Simulation summary

Calculations on the (001) surface of K2TlVSe4 in I-42m (19.1 Å film) with HSE06 yield an ionization energy of 5.88 eV.

Calculations on the (010) surface of HgSbTeI in Cm (6.4 Å film) with LDA yield an ionization energy of 5.19 eV.

With r2SCAN+D3(BJ)+SOC, we obtain for a two-dimensional (2D) nanosheet of ClHgTe in P-1 (3-layer-thick film) an ionization energy of 5.51 eV.

With HISS, we obtain for a two-dimensional (2D) nanosheet of Bi2Sb2Se3Te3 an ionization energy of 5.91 eV.

With r²SCAN, we obtain for potassium metatantalate(11-20) in R-3 (10.9 Å thick) an ionization energy of 6.79 eV.

With GGA-PBEsol, we obtain for strontium titanium trioxide(10-11) in R-3 (13.3 Å thick) an ionization energy of 4.87 eV. Experiment gives SrTiO3 (cubic perovskite, Pm-3m) an ionisation energy of 7.5 eV ((001) face, photoelectron spectroscopy).

With GGA-PBEsol, we obtain for Cl6LaNa3(10-10) in R-3 (8.1 Å thick) an ionization energy of 6.91 eV.

Calculations on CCoLa(0 0 1) in P21/c (11.1 Å thick) with HSE12s+SOC yield an ionization energy of 2.49 eV.

Calculations on Cs2F5OV(1 0 0) in I4mm (12.4 Å thick) with AM05 yield an ionization energy of 7.22 eV.

Calculations on Pb7S3Se4(1 0 0) in C2/m (8.6 Å thick) with TM yield an ionization energy of 4.51 eV.

Calculations on AlBN2(0 1 0) in Pc (16.9 Å thick) with LDA yield an ionization energy of 5.30 eV.

Calculations on AsClNbO5Rb(1 0 0) in P4/nmm (6.7 Å thick) with r²SCAN yield an ionization energy of 7.26 eV.

Calculations on F8Fe2Hf(1 1 0) in I-42m (10.4 Å thick) with HISS yield an ionization energy of 8.34 eV.

With HSEsol, we obtain for fluorite-type radium difluoride(1 1 0) (9.0 Å thick) an ionization energy of 7.65 eV.

Calculations on a sheet of ZrS2Br2 in C2/m (3 layers) with rVV10 yield an ionization energy of 6.23 eV.

With r2SCAN+D3(BJ), we obtain for a two-dimensional (2D) nanosheet of Ga5InSe5Te in Cm (thickness 1 layer) (remark: doubtful) an ionization energy of 5.88 eV.

Calculations on FInO3Se(1 0 0) in P-1 (8.2 Å thick) with HSE06 yield an ionization energy of 8.59 eV.

With GGA-PBEsol, we obtain for yttrium titanium oxysulfide(1 0 1) in I4/mmm (3.7 Å thick) an ionization energy of 5.89 eV.

With HLE16, we obtain for a film with its surfaces parallel to the (100) planes of AsBaFMg (thickness ≈ 11 Å, indices referred to the ordered cell, Sb substituted for the outermost As) an ionization energy of 4.19 eV.

Calculations on BaGaGeH(11-20) in P3m1 (10.8 Å thick) with r²SCAN yield an ionization energy of 3.60 eV.

With HISS, we obtain for BCaN3Sr2(1 1 0) in P4/mmm (13.0 Å thick) an ionization energy of 3.06 eV.

Calculations on AsCaCu(1 1 0) in I41md (5.8 Å thick) with HSEsol+SOC (remark: doubtful: this k-mesh is coarse for a metal) yield an ionization energy of 4.29 eV.

With r²SCAN, we obtain for RbSTl(11-20) in P3m1 (10.7 Å thick) an ionization energy of 3.92 eV.

With HSEsol, we obtain for BaS3Sn(0 1 0) in Pnma (5.9 Å thick) an ionization energy of 6.27 eV.

With GGA-PBEsol, we obtain for a film with its surfaces parallel to the (010) planes of AsFrLi2 (~14 Å thick, indexed on the ordered crystal's axes) an ionization energy of 2.73 eV.

With GGA-PBEsol, we obtain for P2SrZn2(11-20) in P-3m1 (4.0 Å thick) an ionization energy of 4.15 eV. Experimentally, P2SrZn2 (P-3m1) has an ionisation energy of 5 eV (powder, photoelectron yield spectroscopy).

Calculations on tantalum(III) nitride(1 1 0) in I41md (13.3 Å thick) with MS0 yield an ionization energy of 3.14 eV.

With TPSS, we obtain for BiOsSe(0 1 0) in P21/c (16.0 Å thick) an ionization energy of 4.39 eV.

Calculations on AlF6Fr2Tl(1 1 0) in Fm-3m (12.9 Å thick) with r2SCAN+D3(BJ) yield an ionization energy of 6.99 eV.

With HSE06, we obtain for the (11-20) surface of SrBeSbH in P3m1 (12.6 Å film) an ionization energy of 4.57 eV.

Calculations on a two-dimensional (2D) nanosheet of PbTe2Zn with GGA-PBEsol (remark: doubtful) yield an ionization energy of 5.58 eV.

Calculations on ordered MgS0.5Se0.5(1 0 0) in Pmmn (7.5 Å thick) with TPSS yield an ionization energy of 5.21 eV.